1. Sc5InN6 (space group C2/m): DFT-PBEsol V/N 11.4 Å3/atom
2. Zn2CdGa2GeO8 (space group Cm, monoclinic): SevenNet-0 (machine-learned potential) V/N 11.7 Å3/atom
3. MgZrSb2 (space group R-3m, rhombohedral): DFT-PBE V/N 26.3 Å3/atom
4. PtNiSi2 (space group Pmn21, orthorhombic): DFT-PBE V/N 13.9 Å3/atom
5. Ti3Co (space group Pm-3m): PET-OMat-S (machine-learned potential) V/N 15.2 Å3/atom
6. HfZrTiGeO8 (space group P222): MACE-MPA-0 (machine-learned potential) V/N 10.7 Å3/atom
7. Sc2AlGaN4 (space group Cm, monoclinic): DFT-PBE V/N 10.4 Å3/atom
8. B2 FeTi: DFT-PBE V/N 12.9 Å3/atom; vs observed: volume 13.18 Å³/atom (diffraction)